Computed values

According to MACE-MPA-0 (machine-learned potential), HfNiSi4 in R-3m has an average volume per atom of 16 Å^3/atom. At the PBEsol level, Cd4GeS6 in Cc shows an average volume per atom of 23 Å^3/atom. In experiments on it, the volume is 23.09 Å³/atom (diffraction). According to CHGNet 0.3.0 (machine-learned potential), CsKCrF6 in F-43m has an average volume per atom of 19 Å^3/atom. At the PBE+D4 level, KHgBr3 in R-3c shows an average volume per atom of 33 Å^3/atom. At the r2SCAN level, CuAl2B6 in R-3m shows an average volume per atom of 8 Å^3/atom. According to SCAN, cubic CsGeBr3 in Pm-3m has an average volume per atom of 34 Å^3/atom. According to LDA, K2TaNbS6 in P4/mmm has an average volume per atom of 22 Å^3/atom. According to PET-MAD-S 1.6 (machine-learned potential), TiNbN2 in P4/mmm has an average volume per atom of 10 Å^3/atom.